DFT results

- MnNiAs (P-62m): r2SCAN+rVV10 theoretical density 7.74 g/cm³, atomization energy per atom 4.22 eV/atom, density of states at the Fermi level 0.385 per eV per atom
- ReRu2B5 (P-6m2): r2SCAN total magnetic moment per atom 0.00 μB per atom
- CdHfO3 (Pnma): r2SCAN formation energy -2.77 eV/atom
- VMoF6 (R-3): r2SCAN+rVV10 theoretical density 4.31 g/cm³, E_compound − E_competing phases -8 meV/atom, atomization energy per atom 4.99 eV/atom
- Sr2AgO3 (Immm): r2SCAN theoretical density 5.85 g/cm³, E_compound − E_competing phases -10 meV/atom, atomization energy per atom 4.61 eV/atom, density of states at the Fermi level 0.10 per eV per atom
- LaMn2AsF4 (Pmmm): r2SCAN+U theoretical E_g 0.24 eV
- RbGaH2 (Cmcm): r2SCAN mean atomic volume 20.0 A^3/atom [lab value: RbGaH2 (Pnma): volume = 19.94 Å³/atom (298 K, diffraction)]
- Hg3(AsO4)I (R3): HSE06+D3 theoretical E_g (direct) 2.85 eV, theoretical density 9.11 g/cm³, E_compound − E_competing phases 52 meV/atom
- BaCO3 (P21/m): PBE formation energy -2.25 eV/atom [lab value: BaCO3 (witherite, Pnma): formation enthalpy = -2.5212 eV/atom (298 K)]
- RbCuSe (P63/mmc): PBE mean atomic volume 27.0 A^3/atom
- Au4HgPbP4 (P21/m): r2SCAN+rVV10 mean atomic volume 20.6 A^3/atom
- Ti4Be3Si3 (P21/m): r2SCAN incompressibility 140 GPa